Formula; Symmetry; Method; Result; measured
Cs3Ag3F13; P-1; r2SCAN+rVV10; computed minimum direct band gap 0.85 eV; -
CsCrF4; P-62m; r²SCAN; magnetic moment per atom 0.00 μB per atom; -
Ba5Sb3; P63/mcm; r²SCAN; magnetic moment per atom 0.12 μB per atom; -
FeCoIr; I4mm; GGA-PBE; "volumetric mass density 13.62 g/cm³; energy above the convex hull of competing phases 84 meV atom⁻¹; energy of cohesion 5.74 eV per atom; density of states at the Fermi energy 1.20 per eV per atom"; -
CaIr4Zn2Ge2; I4mm; r²SCAN; "volumetric mass density 12.57 g/cm³; energy above the convex hull of competing phases 114 meV atom⁻¹; energy of cohesion 4.99 eV per atom; density of states at the Fermi energy 0.45 per eV per atom"; -
BaSb2; P21/m; r2SCAN+rVV10; cell volume per atom 35.3 Å3/atom; volume 34.73 Å³/atom (293 K, diffraction)
Sr2Co2O5; P4/mbm; r2SCAN+U; "volumetric mass density 5.31 g/cm³; energy above the convex hull of competing phases 43 meV atom⁻¹"; -
Ni4GeAs3; P63/mmc; r²SCAN; cell volume per atom 14.0 Å3/atom; -
Na6Mn5S8; C2; r²SCAN; "volumetric mass density 2.54 g/cm³; energy of cohesion 3.63 eV per atom"; -
CaIr4Be2Zn2; I4/mmm; r²SCAN; cell volume per atom 14.5 Å3/atom; -
Mn3SeS2; Immm; a test of r2SCAN's magnetic order (no splitting calculated); average altermagnetic spin splitting (HSE06) 0.000 eV; -
ReF4; P42/mnm; r2SCAN+rVV10; cell volume per atom 12.9 Å3/atom; -
CdTa2O6; P-31m; HSE; computed minimum direct band gap 5.01 eV; -
Rb2LiFe2S4; C2/m; r²SCAN; "largest atom-resolved magnetic moment 3.37 μ_B; volume magnetization μ_0M 0.00 T; energy of the lowest non-ferromagnetic order relative to the ferromagnetic state -206 meV per magnetic atom"; -
CsAgF5; Cmmm; r²SCAN; formation energy from the elements -1.67 eV per atom; -
Li2HgSBr2; Cmc21; HSE; computed energy gap 4.54 eV; -
BaSc2Si2O8; R-3; r²SCAN; cell volume per atom 13.3 Å3/atom; -
Sr4Cu3MnO9; Pm-3n; r²SCAN; cell volume per atom 12.9 Å3/atom; -
NbMo3O8; P1; r²SCAN; "volumetric mass density 6.29 g/cm³; energy above the convex hull of competing phases 28 meV atom⁻¹; energy of cohesion 6.10 eV per atom; density of states at the Fermi energy 0.22 per eV per atom"; -
GdNi3; R-3m; GGA-PBE; "largest atom-resolved magnetic moment 6.97 μ_B; volume magnetization μ_0M 1.35 T; magnitude of the spin polarisation P at the Fermi energy 43 %; energy of the lowest non-ferromagnetic order relative to the ferromagnetic state 5 meV per magnetic atom"; saturation moment per atom 1.64 μB
Li2CeN2; P-3m1; derived from the RPA on formation and cohesion (on PBEsol's orbitals); RPA-calculated energy of formation per atom of nitrogen -2.64 eV; -
Rb2TlLuF6; P1; HSE; "computed minimum direct band gap 6.54 eV; volumetric mass density 5.19 g/cm³; energy above the convex hull of competing phases 6 meV atom⁻¹"; -
NiFeOF3; P21; r2SCAN+rVV10; "largest atom-resolved magnetic moment 3.67 μ_B; volume magnetization μ_0M 0.00 T; energy of the lowest non-ferromagnetic order relative to the ferromagnetic state -176 meV per magnetic atom"; -
Co2FeTaO6; R3; r2SCAN+U; "volumetric mass density 7.01 g/cm³; energy above the convex hull of competing phases 21 meV atom⁻¹"; -